Simulation summary

| crystal | symmetry | system | functional | remark | theoretical bandgap energy [eV] | measured |
|---|---|---|---|---|---|---|
| FeCo3PtNi3 | #115 | ε_[001] = +0.8%, uniaxial | GGA-PBEsol | - | 0.00 | - |
| Ge2PBr | - | sheet | GGA-PBE | - | 1.16 | - |
| TiMoN2 | #25 | - | HSE | - | 0.00 | - |
| lithium gallium oxide | #123 | ε_[001] = +0.8%, uniaxial | HSE06@PBE | - | 3.10 | unstrained LiGaO2 (Pna21): band gap 5.6 eV (powder, optical band gap) |
| CuI | - | sheet, +3% uniaxial strain in its plane, at right angles to a shortest lattice vector, other dimensions held | HSEsol | - | 3.35 | - |
| WC-type niobium mononitride | - | (0001) plane strained biaxially by +0.5% | LDA+SOC | - | 0.00 | unstrained NbN (δ, cubic, Fm-3m): band gap 0 eV (a metal, no gap) |
| PbFCl-type SrFCl | - | - | GW (G0W0 from LDA) | - | 8.94 | - |
| CsAgO | #139 | I4/mmm before relaxation | mBJ | - | 2.59 | - |
| Sn3S2Se4 | #164 | P-3m1 ordering, 17% unlike pairs | LDA | - | 0.42 | - |
| Hf2TiS6 | - | sheet, +1.5% biaxial strain in its plane | HSE | - | 1.52 | - |
| hafnium titanate | #119 | at 10 GPa | HSE | - | 3.80 | HfTiO4 (orthorhombic, Pbcn): optical gap 3.42 eV (nanostructure, nanocrystalline sputtered film, allowed indirect transition, optical transmission) |
| sodium hydrogen sulfide | #11 | shear strain of +5.4% between the [001] and [010] directions | HSE | - | 4.40 | - |
| AgIn | #187 | uniaxially strained by +2.25% along [11-20], zero transverse strain | LDA+SOC | - | 0.00 | - |
| VCr2AlO6 | R3 | - | PBE+U | not the ground state | 2.03 | - |
| Bi2Se3 | - | sheet, +0.8% biaxial strain in its plane | GGA-PBEsol | - | 1.07 | - |
| lithium chloride | #186 | - | GW (G0W0 from PBE) | - | 8.79 | LiCl (phase not stated): band gap 9.4 eV (minimum gap) |